First-principles data

* orthorhombic vanadium(V) oxide (space group Pmmn, #59): r²SCAN lattice parameter a 3.541 Å, lattice constant b 11.52 Å, ρ 3.386 g/cm³, mean nearest-neighbour distance 1.687 Å, longest O–X distance (X = first-shell neighbor) 2.028 Å; vs experiment: a = 3.564, b = 11.512, c = 4.368 Å (292 K, diffraction, on the paper's own axes), density = 3.357 g/cm³ (rhombic, 291 K)